PBE+U predicts that ZnSe (I-4m2) (on the lattice of MnSe) has a modulus of rigidity (Hill average) of 22.80 GPa, a Hill Young's modulus EH of 53.03 GPa, a C11 of 57.55 GPa, a C12 of 5.89 GPa, a C13 of 14.67 GPa and a C33 of 50.56 GPa. Experiment gives unstrained ZnSe (F-43m) a shear modulus of 29.1 GPa and a Young's modulus of 71 GPa (polycrystal).
r2SCAN predicts that tetragonal SrAl2ZrO6 (I-42m, No. 121) (in the BaAl2ZrO6 lattice) has a mean nearest-neighbor separation of 2.014 Å and a ⟨dNN⟩ (Sr site, 12-fold coordination) of 2.702 Å.
GW (G₀W₀@PBE) predicts that hexagonal CsLiO (P6_3/mmc, No. 194) has a calculated lowest direct band-gap energy E_dir of 3.368 eV.
PBEsol gives Gd2TiN3 (Immm) a lattice constant a of 3.260 Å, a lattice parameter b of 4.716 Å, a cell length c of 9.999 Å, a calculated density of 8.737 g/cm^3, a mean nearest-neighbor separation of 2.255 Å and a shortest Ti nearest-neighbour distance of 2.180 Å.
MACE-MPA-0 (machine-learned potential) gives In3AlO6 (R3) a bulk modulus B of 165 GPa.
PBE gives rhombohedral HfZrCN (R3m, No. 160) (under biaxial strain of -2% in the (0001) plane) a volume of 12 Å^3/atom.
PET-OMat-S (machine-learned potential) gives RuPdNi2Ge4 (Pm) (-2.25% biaxial strain in the (001) plane, other dimensions held) a strain energy of 15.94 meV per atom and a half-trace of the in-plane stress tensor (compression negative) of -8.119 GPa.
PBE gives hexagonal LuFe2C (P6_222, No. 180) a maximum spin magnetic moment on a single atom of 1.420 μB.
r2SCAN predicts that trigonal MgCd2ZnS4 (P3m1, No. 156) ([1-100] axis strained uniaxially by +2%) has a harmonic mean of the directional hole effective masses of 0.534 m_e, a strain energy of 1.530 meV per atom and a longitudinal stress in uniaxial tension (+) or compression (−) of 1.151 GPa.
LDA predicts that trigonal Ti2HfCN2 (P3m1, No. 156) (under biaxial strain of +2% in the (0001) plane) has a volume of 10 Å^3/atom.
Stillinger-Weber (force field) gives trigonal Hg2Cd2S3Se (P3m1, No. 156) (under biaxial strain of -1.5% in the (11-20) plane) a volume of 25 Å^3/atom.
LAK predicts that Cs3BrI2 (P4/mmm) has an electron band mass of 0.50 m_e.
PBE gives rhombohedral Pb3CdS4 (R-3m, No. 166) (under biaxial strain of +3% in the (0001) plane) a volume of 26 Å^3/atom.
PBE+rVV10L gives trigonal Mo2SeTe3 (P3m1, No. 156) a volume of 24 Å^3/atom.
TPSS gives Co2PtNi9 (P4/mmm) an electronic DOS in a window of about ±0.4 eV centered on the Fermi energy of 1.315 states/eV per atom, a DOS spin polarization near EF of -67.79 % and a maximum spin magnetic moment on a single atom of 1.867 μB.
PBE predicts that orthorhombic Li4Cu4PAs3 (Amm2, No. 38) has a calculated band gap of 0.0 eV.
PBE predicts that cubic K2MoCl6 (Fm-3m, No. 225) has a net magnetic moment μ of 0.2 μ_B/atom.
r2SCAN gives RbKCuBr4 (I-4m2) a maximum spin magnetic moment on a single atom of 0.491 μB.
HSE06@PBE gives a 2D slab of SnSO4 an electron affinity (EA) of 3.2 eV.
PBE predicts that cubic Cs3Sb (Fm-3m) (+0.8% biaxial strain in the (110) plane) has a lowest q = 0 optical phonon frequency ν_opt (minus sign if imaginary) of 31.08 cm-1.
PBEsol predicts that monoclinic BaSnS2 (P2_1/c, No. 14) ([010] axis strained uniaxially by +1%) has a volume of 28 Å^3/atom. In the lab, unstrained BaSnS2 (P21/c) shows a volume of 28.57 Å³/atom (diffraction).
mBJ gives rhombohedral ScInO3 (R32, No. 155) (under biaxial strain of +1% in the (0001) plane) (remark: doubtful: the differences between the cells may be largely numerical noise or rounding) an electron band mass of 0.48 m_e.
PBE predicts that rhombohedral TiOF (R-3m, No. 166) (under biaxial strain of +1% in the (0001) plane) has a calculated band gap of 0.0 eV.
PBE+D3 gives monoclinic In4AlN5 (C2/m, No. 12) (under biaxial strain of -2% in the (001) plane) an electron band mass of 0.12 m_e.